DFT results

According to HSE12s, a neutral In-on-P antisite defect (In_P) (next to 4 In) in In5GaP2As4 (space group P3m1) (36-atom cell) (remark: doubtful: the moment doesn't fit the electron count, so bands are partly filled on this k-mesh) has a calculated E_LUMO − E_HOMO of 0.000 eV, a total spin magnetic moment of the cell of 1 μB and a maximum local spin moment of 0.121 μB. According to r²SCAN-L, Y2Ir4RhB4 (space group Fmmm) (remark: doubtful: it includes the strain energy of another functional's geometry) has a heat of formation of -0.73 eV atom⁻¹. At the LDA level, body-centered cubic V (10-10) (11.1 Å film) (remark: doubtful: it includes the strain energy of another functional's geometry) shows a surface energy γ of 2.99 J/m². In the lab, V (bcc, Im-3m) shows a mean surface energy of 2.5 J/m². At the HSE06 level, Ti3Pd4In2 (10-10) (space group P-3m1) (15.4 Å film) (remark: doubtful: it includes the strain energy of another functional's geometry) shows a surface energy γ of 1.55 J/m². According to v2-sregTM, Ti2Pt3S5Se5 (space group P3m1) has a near-Fermi-level density of states (DOS, window half-width ≈ 0.4 eV) of 0.247 states/eV per atom. At the r2SCAN level, Au7AgGa2Sb2 (space group I4/mmm) shows a cell parameter a of 4.006 Å and a c lattice constant of 31.59 Å. According to PBEsol+SOC, Rb2LiCrBr6 (10-10) (space group P-3m1) (6.3 Å film) has an ionization energy of 5.26 eV. According to HISS, Ce substituting for Ti in Ruddlesden-Popper Sr2TiO4 (space group I4/mmm) (1 in 5) has a calculated widest gap in the density of states around E_F of 4.551 eV and a calculated E_LUMO − E_HOMO of 4.551 eV. In the lab, undoped Sr2TiO4 (I4/mmm) shows a band gap of 3.25 eV (powder, photoelectrochemical photocurrent spectrum). According to HSE06, MgCN2 (space group R-3m) has a calculated E_g^dir of 5.920 eV. According to r²SCAN+D3(BJ), a neutral Rh vacancy (V_Rh) (site 3 of 5) in ScZr3Rh12 (space group P4/mmm) (32-atom cell, from the pure elements) has a formation enthalpy of 2.40 eV. According to PBEsol, SrPb2Se3 (space group Immm) has a mean atomic volume of 28.9 Å³ per atom. According to LDA, a substitutional As impurity at the Sn site (As_Sn) in HfPd9Sn2 (space group P4/mmm) (1 in 4) has a near-Fermi-level density of states (DOS, window half-width ≈ 0.4 eV) of 0.336 states/eV per atom. According to r2SCAN, YRu4As10P2 (space group P1) has an As–neighbour distance averaged over the 4 closest atoms of 2.488 Å. According to PBEsol, Gd substituting for Ba in scheelite-type BaWO4 (space group I41/a) (12.5% Gd) has a cell parameter a of 5.555 Å, a c lattice constant of 12.33 Å, a mean dopant-site bond length (CN = 8) of 2.490 Å and a relative change in volume per atom of -3.529 %. At the PBEsol level, YZnSbO (space group P4/nmm) shows a mean atomic volume of 18.9 Å³ per atom. At the LDA level, a (110)-cut slab of TiPd2Sn (about 9 Å thick) shows a calculated VBM–CBM gap of 0.00 eV. At the r2SCAN level, a substitutional La impurity at the Y site (La_Y) (next to 10 Ga and 3 Ni) in Y2RuNiGa4 (space group Amm2) (1 in 8) shows a near-Fermi-level density of states (DOS, window half-width ≈ 0.4 eV) of 0.572 states/eV per atom. At the r²SCAN+rVV10 level, a sheet of ZrNiBi (space group Cmcm) (2 layers) shows a work function Φ of 4.26 eV. According to HSE06, a substitutional Cu impurity at the Pd site (Cu_Pd) (12-fold site) in Pd5HgAs (space group P4/mmm) (1 in 20) has a near-Fermi-level density of states (DOS, window half-width ≈ 0.4 eV) of 0.242 states/eV per atom. At the LDA level, LuCuCoP2 (100) (space group I-4m2) (7.5 Å film) shows a near-Fermi-level density of states (DOS, window half-width ≈ 0.2 eV) of 0.537 states/eV per atom. According to PET-OMat-S (machine-learned potential), a neutral Ti-on-Pt antisite defect (Ti_Pt) (next to 6 Ni, 2 Pt and 4 Ti) in Ti2Pt3Ni3 (space group Pmmm) (32-atom cell, from the pure elements) has a formation enthalpy of 1.17 eV. At the r2SCAN level, Sb substituting for Ti in KLaTi2O6 (space group P4/mmm) (1 in 8) (remark: doubtful: two programs disagree under PBEsol) shows a ΔE_sub of 6.46 eV. According to PBEsol, a (11-20)-cut slab of TaMo2C (about 8 Å thick (on the ordered crystal's own axes), with W for the outermost Mo) has a near-Fermi-level density of states (DOS, window half-width ≈ 0.2 eV) of 0.829 states/eV per atom. At the r2SCAN level, Ti4Pt2Si3Ge (space group Amm2) shows a mean atomic volume of 14.9 Å³ per atom. At the v2-sregTM level, Y2HfGa2 (100) (space group P4/mbm) (18.2 Å film) shows a near-Fermi-level density of states (DOS, window half-width ≈ 0.2 eV) of 1.058 states/eV per atom. According to r2SCAN, YZrPSe (11-20) (space group R3m) (5.7 Å film) has a near-Fermi-level density of states (DOS, window half-width ≈ 0.2 eV) of 0.543 states/eV per atom. At the r2SCAN level, a neutral Cu vacancy in Rb2CuF5 (space group P4/mmm) (32-atom cell, from the pure elements) shows a formation enthalpy of 8.19 eV. At the PBEsol level, PtAu3Pd2Cu6 (space group I4mm) shows a mean atomic volume of 13.6 Å³ per atom. According to OFR2, a neutral Pt vacancy (V_Pt) in LaPt (space group Cmcm) (24-atom cell) has a near-Fermi-level density of states (DOS, window half-width ≈ 0.4 eV) of 0.759 states/eV per atom. According to HSE06, a substitutional Mg impurity at the Ge site (Mg_Ge) in chalcopyrite CdGeAs2 (space group I-42d) (25% Mg) has a calculated widest gap in the density of states around E_F of 0.380 eV and a calculated E_LUMO − E_HOMO of 0.000 eV. In the lab, undoped CdGeAs2 (chalcopyrite, I-42d) shows a band gap of 0.55 eV. According to r²SCAN+rVV10, ScAlTa2O8 (space group Cmmm) has a mean atomic volume of 11.0 Å³ per atom. At the r2SCAN level, MgAlB4 (11-20) (space group P6/mmm) (6.1 Å film) shows an average distance from each atom to its closest neighbor of 1.900 Å, a separation of the film's two opposite outermost atomic planes of 4.829 Å and a minimum distance between any two atoms of 1.616 Å.